Computed values

Experiment gives GeO2 (P3221) a volume of 13.53 Å³/atom (diffraction).
Q: What does DFT-PBE give for alpha-quartz GeO2 in P3221?
A: The volume is 14.4 Å³ per atom.

Task: estimate the DFT-PBE result for InGa3As2Sb2 in Amm2, no. 38 ((010)-plane biaxial strain: +1.5%).
Answer: volume 29.0 Å³ per atom